Simulation summary

Compound & Space group & System & experimental value & Method & Result \\
\hline
hexagonal Ag$_{3}$Al$_{2}$C & P6$_{3}$/mmc & - & - & r²SCAN & E$_{f}$ 0.01 eV per atom \\
rhombohedral As$_{24}$Co$_{3}$Ir$_{4}$Ni & R$\bar{3}$ & - & - & r²SCAN & V/N 18.5 Å³ per atom \\
tetragonal AsGe$_{2}$O$_{12}$RbSr$_{2}$Y$_{2}$ & I4$_{1}$/acd & - & - & HSE06 & theoretical electronic band gap 4.92 eV \\
monoclinic Au$_{2}$Ba$_{4}$HfO$_{8}$Sc$_{2}$ & C2/m & - & - & r²SCAN & mass density 7.46 g cm⁻³; E$_{coh}$ 6.10 eV per atom \\
CuPdVO6 & P-421m & - & - & r2SCANh & E$_{f}$ -1.18 eV per atom \\
tetragonal ordered CuIn$_{0.5}$Al$_{0.5}$Te$_{2}$ & I$\bar{4}$2m & H interstitial (H$_{i}$) & - & the study of a defect (r2SCAN, against HSE06's band edges) & defect formation energy at mid-gap under the most favorable growth conditions 1.85 eV \\
tetragonal Al$_{2}$Fe$_{5}$Ge & P4/nmm & (001) face, slab: large & - & RPBE & COOH adsorption energy (RPBE) 0.30 eV \\
rhombohedral Ge$_{2}$Te$_{5}$ & R$\bar{3}$m & - & - & r2SCAN+rVV10 & E$_{f}$ 0.02 eV per atom \\
monoclinic AgAlTa & P2/m & - & - & r²SCAN & surface energy for the energetically favored orientation and termination 0.88 J m⁻²; work function of the most stable termination of the lowest-energy surface 4.33 eV \\
rhombohedral P$_{7}$U$_{4}$Zr$_{4}$ & R3m & - & - & r²SCAN & modulus of rigidity (G) 57 GPa; tensile modulus 144 GPa \\
orthorhombic Au$_{2}$Hg$_{2}$InPd$_{9}$Sb$_{2}$ & Cmmm & - & - & r²SCAN & V/N 17.8 Å³ per atom \\
monoclinic Ca$_{6}$Li$_{2}$Mg$_{3}$S$_{12}$Zr & C2 & - & - & r2SCAN+rVV10 & mass density 2.53 g cm⁻³; decomposition energy (negative if stable) 154 meV/atom; E$_{coh}$ 4.65 eV per atom \\
monoclinic O$_{6}$Sb$_{2}$W & P2$_{1}$/c & - & O6Sb2W (P-1): volume 14.04 Å³/atom (295 K, diffraction) & r²SCAN & V/N 14.3 Å³ per atom \\
monoclinic C$_{8}$Hf$_{4}$NaNb$_{6}$Sn$_{4}$ & P2/m & (001) face & - & r²SCAN & work function 1.56 eV \\
chalcopyrite AgGaTe$_{2}$ & - & H interstitial (H$_{i}$) & - & r2SCAN+rVV10 & total magnetic moment of the cell with one extra H atom relative to the pristine cell 0.00 μ_B \\
NiV11O18 & P1 & (101) surface & - & r²SCAN & surface energy 1.37 J m⁻² \\